chromium tantalum nitride (CrTaN$_2$) (Cm) / PET-OMat-S (machine-learned potential) (remark: not the ground state) / average volume per atom 11.4 Å³/atom
zinc telluride (ZnTe), (10$\bar{1}$0)-oriented slab, about 7 Å thick, with Se for the outermost Te / PBE+D3(BJ) / ionization potential 5.66 eV
hafnium tantalum carbide (HfTa$_3$C$_4$) (Pm$\bar{3}$m), neutral Ta vacancy defect, 32-atom cell, from the pure elements / DFT (PBE) (remark: doubtful) / energy of formation 4.51 eV
lithium iron phosphide (LiFeP) (P4/nmm), (100) facet, 3.7 Å film / DFT (PBEsol) (remark: doubtful) / N(E) within ~0.2 eV of E$_F$ 0.960 states/eV per atom
BiSb$_3$Te$_6$ (P1), neutral Te vacancy defect (site 5 of 6), 30-atom cell, from the pure elements / PBE+D3(BJ) / energy of formation 1.54 eV
In$_4$AsPO$_{10}$ (P1), neutral O vacancy defect (site 6 of 10), 32-atom cell, from the pure elements / r²SCAN+D4 / energy of formation 4.74 eV
indium aluminum nitride (In$_2$AlN$_3$) (P3m1), neutral N vacancy defect (site 6 of 6), 48-atom cell, from the pure elements / optB88-vdW (remark: doubtful: it includes the strain energy of another functional's geometry) / energy of formation 3.50 eV
gallium tantalum oxide (GaTaO$_4$) (I4$_1$/amd), (110) facet, 6.8 Å film / r²SCAN+D3(BJ)+SOC / calculated band gap 3.68 eV [observed: bulk GaTaO4 (P2/c): band gap = 4.61 eV (powder, diffuse reflectance)]
nickel oxide (NiO) (Fm$\bar{3}$m) / DFT (PBE) (remark: not the ground state) / magnetization M 0.80 μB per atom
ScInN2 (I41/amd), (001) surface, 4.5 Å film / DFT (PBEsol) / electron affinity χ 3.84 eV
CdO (F-43m), (110) surface, 7.2 Å film / DFT (PBEsol) / surface energy per unit area 0.81 J/m2 [observed: CdO (Fm-3m): mean surface energy = 0.5 J/m² (rough surface enthalpy from heat of dissolution of powder, heat of solution calorimetry)]
hafnium zirconium selenide (HfZr$_2$Se$_6$) (R$\bar{3}$), two-dimensional structure, 1 layer / PBE+D3(BJ) / electron affinity χ 5.09 eV